DFT results

tetragonal SrTiO3 (I4/mcm) was studied in PBE, where its ΔH_f equals -3.15 eV atom⁻¹. As measured, SrTiO3 (perovskite, Pm-3m) has a formation enthalpy of -1653 kJ/mol (galvanic cell measurements). Within PBE, SiGe (P63/mmc) is found to have a polycrystalline shear wave velocity of 2.450 km s⁻¹ and a θ_D from elastic constants of 308.9 K. TaCrMo2N4 (P-6m2) was studied in PBE, where its density of states within about 0.2 eV of the Fermi energy equals 0.468 states/eV per atom. Within PET-OMat-S (machine-learned potential), CoCu3 (Cmmm) ((001)-plane biaxial strain: +1.5%) is found to have an atomic volume of 11.8 Å3/atom.